DFT results

Compound, Symmetry, Theory, Remark, Volume [Å³ per atom], experiment
Li₂TaNbO₆, R3, GGA-PBEsol, -, 10.5, -
cubic CsPbBr3, Pm-3m, r²SCAN, -, 42.0, volume = 40.45 Å³/atom (diffraction)
TiS, P-6m2, GGA-PBEsol, -, 14.3, TiS (R-3m): volume = 14.86 Å³/atom (diffraction)
Cd₂HgSTe₂, Imm2, GGA-PBEsol, -, 30.8, -
K₂HgO₂, I4/mmm, PET-OMat-S (machine-learned potential), -, 22.6, volume = 21.47 Å³/atom (diffraction)
Co₃Cu₃Sn₂, Pmm2, GGA-PBE, doubtful, 13.9, -
Cd₃Hg₃Be₂Zn₄S₁₂, Cm, PET-OMat-S+D3(BJ) (machine-learned potential), -, 21.2, -
ZnSnO₃, C2/m, MACE-MPA-0+D3(BJ) (machine-learned potential), -, 12.5, -
Ga₂NAs, P3m1, PET-OMAD-S (machine-learned potential), -, 16.7, -
Ta₃CoW₂Mo₃, R3, GGA-PBE, -, 16.2, -
cuprite (Cu₂O), -, MACE-MPA-0 (machine-learned potential), -, 13.2, volume = 12.97 Å³/atom (diffraction)
WSn₂, P6₂22, PET-OMAD-S (machine-learned potential), -, 19.1, -
β-MnB, -, MACE-MPA-0 (machine-learned potential), -, 8.0, volume = 8.58 Å³/atom (diffraction)
AlIn7P6As2, C2, GGA-PBE, -, 26.4, -
MgTa₂O₆, P4₂/mnm, CHGNet 0.3.0 (machine-learned potential), -, 11.7, volume = 11.38 Å³/atom (diffraction)
Ir4NiPd3Ge3Si5, Pm, r²SCAN, -, 14.7, -
NbPS, C2/m, PET-MAD-S 1.6 (machine-learned potential), -, 16.3, NbPS (Immm): volume = 16.08 Å³/atom (diffraction)
rock-salt LaN, Fm-3m, r²SCAN, -, 18.6, volume = 18.62 Å³/atom (diffraction)
chalcopyrite AgGaS₂, -, PET-MAD-S 1.6 (machine-learned potential), -, 21.5, volume = 21.30 Å³/atom (diffraction)
Ti₂Pt₂SiGe, P-4m2, GGA-PBEsol, -, 16.9, -
wurtzite ZnTe, P63mc, PBE+D3, -, 29.3, volume = 27.59 Å³/atom (diffraction)
HfSn₃O₈, P-42m, vdW-DF, -, 12.4, -
La₂Zr₂O₇, Fd-3m, SevenNet-0+D3(BJ) (machine-learned potential), -, 14.4, volume = 14.35 Å³/atom (diffraction)
Al2In2P2AsSb, Pmm2, PET-MAD-S 1.6+D3(BJ) (machine-learned potential), -, 25.3, -
Co₆PdPtSi₈, R3, SevenNet-0 (machine-learned potential), -, 11.8, -
In₄AlGaN₆, Cm, PET-OMat-S (machine-learned potential), -, 14.3, -
FeGaF5, C2/m, SevenNet-0 (machine-learned potential), -, 13.3, -
In₈P₆AsSb, Cm, MACE-MPA-0 (machine-learned potential), -, 28.0, -
Sr6N2BiSb, Fm-3m, GGA-PBE, -, 28.7, -
ordered Si₀.₂₅Ge₀.₇₅, P-4m2, PET-OMat-S (machine-learned potential), -, 22.9, -
Ti₂N₂O, Cmc2₁, MACE-MPA-0 (machine-learned potential), -, 16.9, -
BiCuSeO, P4/nmm, PET-OMAD-S (machine-learned potential), -, 16.9, -